According to PBEsol, Sr3PbO4 (space group Pm-3m) (on the lattice of Sr3CaO4) has a calculated smallest direct gap of 1.383 eV.

At the HSE06 level, Cu4Hg2SnGeS8 (space group Amm2) shows a calculated smallest direct gap of 0.934 eV.

According to GW (G₀W₀@HSE06), Ge3SbO4F3 (space group P1) (on the lattice of Ge3PO4F3) has a calculated smallest direct gap of 4.983 eV.

At the LDA level, CdI2-type SiS2 (+6.75% shear strain between [0001] and [1-100]) shows a calculated smallest direct gap of 1.739 eV.

At the PBEsol level, CsTlPdSe2 (space group Imm2) shows a calculated smallest direct gap of 0.656 eV.

At the GLLB-SC level, Mg3TeSe2 (space group Immm) (+2% biaxial strain in the (010) plane, other dimensions held) shows a calculated smallest direct gap of 2.375 eV.

At the HSE06 level, PbHg2S2Se (space group C2) (on the lattice of CdHg2S2Se) shows a calculated smallest direct gap of 1.855 eV.

According to HSE06, Pb2Mg2SSe3 (space group P4mm) (at 4.5 GPa) has a calculated smallest direct gap of 1.401 eV.

According to HSE12, TlCuSe (space group P63/mmc) has a calculated smallest direct gap of 1.203 eV and a median energy of the optical transitions of 4.304 eV.

According to PBEsol, Pb2BiSbTe5 (space group P1) (remark: doubtful: the gap is so narrow that the bands may be crossed or inverted) has a calculated smallest direct gap of 0.332 eV.

According to rMS-RPBEl, AlGa4NP4 (space group R3m) (-3% biaxial strain in the (0001) plane) has a calculated smallest direct gap of 0.324 eV.

At the r2SCAN-L level, Sr3GeO (space group Pnma) (-0.75% biaxial strain in the (001) plane) shows a calculated smallest direct gap of 0.574 eV.

According to HSE06, ZnPb4S4Se (space group P1) has a calculated smallest direct gap of 1.686 eV.

At the HSE06+D3(BJ) level, ZrPt2Se6 (space group C2/m) shows a calculated smallest direct gap of 1.394 eV.

According to GW (G₀W₀@PBEsol), brannerite-type ZnV2O6 has a calculated smallest direct gap of 3.922 eV. In experiments on it, the smallest direct gap is 2.6 eV (powder, diffuse reflectance).

According to GLLB-SC, ScSiSe3 (space group R-3) (+3% biaxial strain in the (0001) plane) has a calculated smallest direct gap of 2.682 eV.

At the DD-RSH-CAM level, BaCdAsF (space group P4/nmm) (-0.75% uniaxial strain along [001]) shows a calculated smallest direct gap of 1.875 eV.

According to HSE06+D3(BJ), AsAl4B3N8 (space group P3m1) has a calculated smallest direct gap of 1.863 eV.

At the GW (G₀W₀@r2SCAN) level, C5H3I2N (space group Fmm2) shows a calculated smallest direct gap of 5.582 eV.

According to HSE06, Rb2WClI2Br3 (space group Fmm2) (+1% uniaxial strain along [100]) (remark: doubtful) has a calculated smallest direct gap of 0.304 eV.

According to HSE06, ZrMoWO8 (space group Cm) (at 6 GPa) has a calculated smallest direct gap of 4.586 eV.

According to PBEsol, SnSiO3 (space group P2/c) has a calculated smallest direct gap of 2.532 eV.

At the PBEsol level, Ag4TiTe4 (space group I-42m) shows a calculated smallest direct gap of 1.165 eV.

At the LDA level, Pt3PdS8 (space group R-3m) shows a calculated smallest direct gap of 0.450 eV.